Computed values

| Crystal | Symmetry | System | Theory | Remark | Result | experiment |
|---|---|---|---|---|---|---|
| rhombohedral GaS | R-3m, no. 166 | freestanding sheet, N = 3 layers | r2SCAN+D3(BJ) | - | cleaving energy 0.3 J m-2 | - |
| (100)-oriented monoclinic Ga2Al3Sb5 surface | C2, no. 5 | slab thickness = 9.7 Å | PW91 | doubtful: it includes the strain energy of another functional's geometry | specific surface energy 0.8 J m-2 | - |
| trigonal HfSe2 | P-3m1, no. 164 | with -0.75% equibiaxial strain applied parallel to (0001) | PBE+D3(BJ) | - | cell parameter a 3.687 Å; c-axis lattice parameter 6.096 Å | unstrained HfSe2 (P-3m1): a = 3.742, c = 6.16 Å |
| Sn3GeO8 | Pmmm | Bi substituting for Sn (site 3 of 3), 1 in 6 | GGA-PBE | doubtful | total spin moment ms of the cell 0.352 μ_B; largest atomic spin magnetic moment 0.054 μ_B | - |
| (11-20)-oriented rhombohedral Mg2Hg2S3Se surface | R3m, no. 160 | slab thickness = 10.5 Å | PBE+D3(BJ) | - | computed energy band gap 1.4 eV | - |
| (001)-oriented perovskite CaTiO3 surface | Pnma, no. 62 | slab thickness = 8.0 Å | GGA-PBEsol | - | ionisation energy 6.1 eV | - |
| (110)-oriented rock salt LiH surface | - | slab thickness = 18.3 Å | GGA-PBEsol | - | electron affinity (EA) 1.5 eV | - |
| monoclinic HfZr2N3 | C2/m, no. 12 | - | GGA-PBEsol | - | average volume per atom 12 Å3/atom | - |
| tetragonal LaYB4C4 | P4/m, no. 83 | - | GGA-PBEsol | - | E_form -0.5 eV per atom | - |
| monoclinic SrNbO3 | C2/m, no. 12 | F-for-O substitution (F_O) (4-fold site), 1/18 substitution | GGA-PBEsol | doubtful: it includes the strain energy of another functional's geometry | substitution energy E_sub 1.0 eV | - |
| ScAl3O6 | R3 | - | GGA-PBEsol | - | cell parameter a 4.921 Å; c-axis lattice parameter 13.22 Å | - |
| (10-10)-oriented hexagonal NaBaP surface | P-62m, no. 189 | slab thickness = 20.4 Å | GGA-PBE | doubtful: it includes the strain energy of another functional's geometry | specific surface energy 0.6 J m-2 | - |
| monoclinic Sn4Ge2Se3Te3 | Pm, no. 6 | Au-for-Ge substitution (Au_Ge) (next to 1 Se and 5 Te), 1/4 substitution | r2SCAN+rVV10 | - | substitution energy E_sub 0.4 eV | - |
| ZrSn2 | Fddd | (010) surface, 7.3 Å film | PET-OMAD-S (machine-learned potential) | - | specific surface energy 1.2 J m-2 | - |
| orthorhombic Fe4Co6Mn5Ni | Fmmm, no. 69 | - | PET-OMat-S (machine-learned potential) | - | G_VRH 103.5 GPa; Hill Young's modulus EH 247.8 GPa; ω_max(Γ) of the simulation cell 268.6 cm⁻¹; mixing enthalpy with respect to Pmmm Fe2Co3Ni3 and Pmmm Fe2Co3Mn3 22.47 meV per atom; Poisson's ratio (Voigt–Reuss–Hill average) 0.197; longitudinal wave velocity of the polycrystalline aggregate 5.640 km/s | - |
| (11-20)-oriented wurtzite SnC surface | - | 3.5 Å film with H-terminated surfaces | GGA-PBEsol | - | centre-to-centre vertical distance between the film's highest and lowest atoms other than hydrogen 1.792 Å; shortest distance between non-H atoms 2.152 Å | - |
| (100)-oriented orthorhombic Si2CN4 surface | Aea2, no. 41 | slab thickness = 13.8 Å | PET-OMat-S (machine-learned potential) | - | specific surface energy 1.2 J m-2 | - |
| rhombohedral PbTiO3 | R3m, no. 160 | - | GGA-PBE | - | static dielectric constant ε0 152 | PbTiO3 (tetragonal perovskite, P4mm): static permittivity = 200 (298 K) |
| monoclinic Hf4ZrSe10 | C2/m, no. 12 | freestanding sheet, N = 2 layers | r2SCAN+rVV10 | - | electron affinity (EA) 5.1 eV | - |
| tetragonal LiFeP | P4/nmm, no. 129 | Ni-for-Fe substitution (Ni_Fe), 1/8 substitution | GGA-PBEsol | - | average DOS within approximately ±0.4 eV of the Fermi level 0.381 states/eV per atom | - |
| (100)-oriented tetragonal KMgBi surface | P4/nmm, no. 129 | slab thickness = 12.2 Å | r²SCAN | - | computed direct gap Eg,dir 0.812 eV | bulk KMgBi (P4/nmm): band gap = 0.02 eV (single crystal, 5.2 K, scanning tunnelling spectroscopy) |
| rhombohedral CdScInO4 | R3m, no. 160 | neutral Cd vacancy (V_Cd), 28-atom host supercell | PW91 | - | total spin moment ms of the cell 2 μ_B; largest atomic spin magnetic moment 0.486 μ_B | - |
| MgPtO2 | R-3m | - | MACE-MPA-0 (machine-learned potential) | without LO-TO splitting | highest optical phonon frequency at Γ 568 cm⁻¹ | - |
| (110)-oriented tetragonal Na2ClF surface | P4/mmm, no. 123 | slab thickness = 8.0 Å | GGA-PBEsol | - | electron affinity (EA) 1.3 eV | - |
| MoS2 | - | Cl substituting for S in a sheet, 4.17% Cl | GGA-PBEsol | doubtful | vacuum work function 4.1 eV | - |
| W3GeSi5 | Fmm2 | neutral Si vacancy (next to 1 Ge, 4 Si and 5 W), 27-atom cell, from the pure elements | r2SCAN+D3(BJ)-ATM | doubtful: it includes the strain energy of another functional's geometry | defect formation enthalpy ΔHf 2.7 eV | - |
| (11-20)-oriented rhombohedral Hg2PBr surface | R3m, no. 160 | slab thickness = 4.3 Å | GGA-PBEsol | - | specific surface energy 0.1 J m-2 | - |
| cubic In4Sb3As | P-43m, no. 215 | - | GGA-PBE | doubtful: the k-mesh, or the interpolation on it, may be too coarse | θD^el 162.5 K | - |
| delta-TiN | - | In-for-Ti substitution (In_Ti), 1/16 substitution | GGA-PBEsol | - | cell parameter a 4.240 Å; mean distance between the dopant and its 6 nearest neighbours 2.188 Å; volume change per atom 2.444 % | - |
| TiW7 | P2/m | neutral W-on-Ti antisite, 32-atom cell, Ti-rich | GGA-PBE | - | defect formation enthalpy ΔHf 0.2 eV | - |
| wurtzite MgTe | P6_3mc, no. 186 | Br-for-Te substitution (Br_Te), biaxial ε∥ = -0.5% on (0001), doping level 1/18 | PBE+D3 | doubtful: it includes the strain energy of another functional's geometry | substitution energy E_sub 0.8 eV | - |
| orthorhombic TiMo | Cmmm, no. 65 | neutral Ti vacancy (V_Ti), 32-atom host supercell | LDA | - | average DOS within approximately ±0.4 eV of the Fermi level 1.043 states/eV per atom | - |